First-principles data

| compound | symmetry | case | method | electron affinity χ [eV] | measured |
|---|---|---|---|---|---|
| silicon phosphide (SiP) | - | nanosheet | GGA-PBEsol | 4.11 | - |
| (100)-oriented CaSrO4 surface | I422, #97 | film 9.7 angstroms in thickness | GGA-PBEsol | 1.34 | - |
| (110)-oriented chalcopyrite magnesium silicon nitride surface | - | film 4.9 angstroms in thickness | r2SCAN meta-GGA | 2.80 | - |
| (11-20)-oriented alpha-germanium monotelluride surface | - | film 4.2 angstroms in thickness | DFT-LDA | 4.19 | GeTe (R3m): electron affinity = 4.2 eV (2e+20 carriers per cm³, from Al-Al2O3-GeTe junction, tunnelling) |
| cesium hexafluoroarsenate (CsAsF6) | R-3, #148 | (11-20)-oriented surface, film 3.7 angstroms in thickness | DFT-LDA | 3.65 | - |
| (11-20)-oriented GaAlB2N4 surface | P3m1, #156 | film 7.2 angstroms in thickness | AM05 | 2.74 | - |
| PbWS4 | I41/a | (001) surface, 11.6 Å film | r2SCAN meta-GGA | 5.20 | - |
| (11-20)-oriented Al4P2AsSb surface | R3m, #160 | film 10.0 angstroms in thickness | r2SCAN+rVV10 | 4.51 | - |
| (010)-oriented Hg3ZnSe2Te2 surface | Cm, #8 | film 4.4 angstroms in thickness | GGA-PBEsol | 3.84 | - |
| (111)-oriented cubic cerium dioxide surface | - | film 6.3 angstroms in thickness | HSEsol | 3.83 | CeO2 (Fm-3m): electron affinity = 4 eV (from conduction band minimum versus vacuum) |
| tin(IV) sulfide (SnS2) | Fd-3m, #227 | (001)-oriented surface, film 7.9 angstroms in thickness | r2SCAN meta-GGA | 4.85 | SnS2 (2H polytype, hexagonal layered, P-3m1): electron affinity = 4.16 eV (single crystal, (001) face, 300 K, IPES and XPS secondary electron cut-off) |
| greenockite (cadmium sulphide) | - | (10-10)-oriented surface, film 7.2 angstroms in thickness | GGA-PBE | 4.22 | CdS (P63mc): electron affinity = 4.5 eV (n-type) |
| (11-20)-oriented Sn2Si3C4Ge surface | P3m1, #156 | film 6.9 angstroms in thickness | GGA-PBE | 4.37 | - |
| Al4P3N | - | nanosheet | GGA-PBEsol | 4.08 | - |
| gallium(III) arsenide (GaAs) | - | (10-10)-cut slab, film thickness ~10 Å | HSE06@PBE | 3.65 | - |
| (001)-oriented tetragonal rutile stannic oxide surface | - | film 8.0 angstroms in thickness | PBE0@PBE | 5.30 | SnO2 (P42/mnm): electron affinity = 4.8 eV |